DFT results

Within DFT-r2SCAN, Ta5NbN3 (Cm) (+2% biaxial strain in the (001) plane) is found to have a cell volume per atom of 13.6 Å^3/atom. MnBa3Sb2O9 (No. 15) was studied in PBE+U, where its cell volume per atom equals 15.2 Å^3/atom. CdCl2-type NiCl2 (R-3m) was studied in HSEsol, where its magnetization M equals 0.67 μB/atom. Within PET-OMat-S (machine-learned potential), SnLi2N2 (No. 164) (uniaxial strain ∥ [0001]: +1.5%, transverse dimensions constant) is found to have a strain-induced change in total energy of 1.136 meV/atom and a σ (uniaxial, tension positive) of 2.264 GPa. Within DFT-PBE, Ga2InN3 (No. 146) (+2.4% biaxial (0001) strain at constant perpendicular cell length) is found to have a direction-averaged hole mass m_h (harmonic mean) of 0.201 mₑ, a strain-induced change in total energy of 15.74 meV/atom and a mean in-plane normal stress in the tension-positive convention of 7.757 GPa. SnGe3Se4 (No. 6) was studied in GW (G0W0 from PBE), where its theoretical energy gap equals 0.83 eV. Within DFT-PBEsol, VZrHfTe6 (No. 156) (remark: doubtful: it includes the strain energy of another functional's geometry) is found to have a formation enthalpy of -0.66 eV/atom. FeCl2 (No. 12) (in the MnCl2 lattice) was studied in DFT-PBE, where its magnetization M equals 0.00 μB/atom. Measurements on unstrained FeCl2 (R-3m) find a saturation moment per atom of 1.467 μB (single crystal, in a saturating field, 4.2 K, saturation magnetisation above the metamagnetic transition). Within DFT-PBE, low quartz (SiO2) (+2% biaxial (0001) strain at constant perpendicular cell length) is found to have a lowest q = 0 optical phonon frequency ν_opt (minus sign if imaginary) of 78.30 cm-1. AlGa2As2Sb (No. 8) was studied in PET-MAD-S 1.6 (machine-learned potential), where its bulk modulus equals 61 GPa. Within EAM (force field), AgCo (P-6m2) is found to have a bulk modulus of 143 GPa. AlGaAsSb (No. 160) was studied in PBE+D3, where its theoretical min. direct gap equals 0.423 eV. Within WC, Ti4Cu3O12 (No. 204) is found to have a theoretical energy gap of 0.00 eV. Sn2CdAg5 (No. 25) was studied in vdW-DF-cx, where its density of states N(E) averaged over approximately E_F ± 0.2 eV equals 0.251 states/eV per atom. Within optB86b-vdW, Ge3Si (P3m1) (+5.4% shear strain between [1-100] and [0001]) is found to have a strain-induced change in total energy of 7.702 meV/atom and a shear stress of 2.009 GPa. B2 ZnAu (+2% (001) biaxial strain) was studied in PET-MAD-S 1.6 (machine-learned potential), where its lowest q = 0 optical phonon frequency ν_opt (minus sign if imaginary) equals 122.7 cm-1.